Simulation summary

Crystal  Symmetry  Case  Method  Remark  Theoretical band gap [eV]  measured
Cd5Hg3S8  P3m1  -3% biaxial strain in the (0001) plane  HSE06  -  1.18  -
ZnAl2Se4  I-4, tetragonal  -  LDA  -  2.30  band gap 3.52 eV (13 K, optical energy gap)
Sr2ZrO3F2  P4/nmm  on the lattice of Sr2TiO3F2  HISS  -  6.30  -
Hf2V2N3  Imm2, orthorhombic  -  HSE06  -  0.00  -
RbAsS2  Cc, monoclinic  (010) biaxial strain, ε_∥ = +2%, ε_⊥ = 0  M06-SX  -  3.05  -
Y5AlSb6  R3, rhombohedral  -  HSEsol  -  0.00  -
HfZrMo2  Fm-3m  on the lattice of HfTaMo2  HSE06  -  0.00  -
Ba2CuZn  R3m, rhombohedral  at 3 GPa  HSE06  -  0.00  -
ZrCuIn  P6_3/mmc, hexagonal  -  HSE06  -  0.00  -
Pb2HfO4  P42/mbc  on the lattice of Sn2HfO4  r2SCANh  -  3.11  -
LaLiSTe  R-3m  -  r2SCAN  -  2.40  -
Pb3SnS2Se2  R-3m, rhombohedral  -  LDA  doubtful: the gap is so narrow that the bands may be crossed or inverted  0.02  -
ordered InP0.5Sb0.5  Cm, monoclinic  -  PBEsol+D3  -  0.00  -
GaS  R-3m, rhombohedral  +2.25% shear deformation between [11-20] and [0001]  HSE06+D3  -  2.57  GaS (3-layer polytype, R-3m): band gap 2.55 eV (film, room-temperature photoluminescence)
CuZn2BS4  I-4  -  HSE06  -  3.06  -
Au3PS4  Pmn2_1, orthorhombic  -  HSEsol  -  2.03  -